Computed values

rutile TiO2, +1.8% shear strain between [110] and [001] | DFT-r2SCAN | mean clamped-ion dielectric constant 7.000 | static refractive index n(0) averaged over directions 2.646; vs experimental value: unstrained TiO2 (rutile, P42/mnm): electronic permittivity 7.37 (weighted mean over directions), refractive index 2.76 (powder)
InGaS3 (space group P21/m) | HSE06+D3(BJ) | calculated Eg^dir 2.884 eV; vs experimental value: InGaS3 (P61): band gap 2.73 eV (imaging spectroscopic ellipsometry)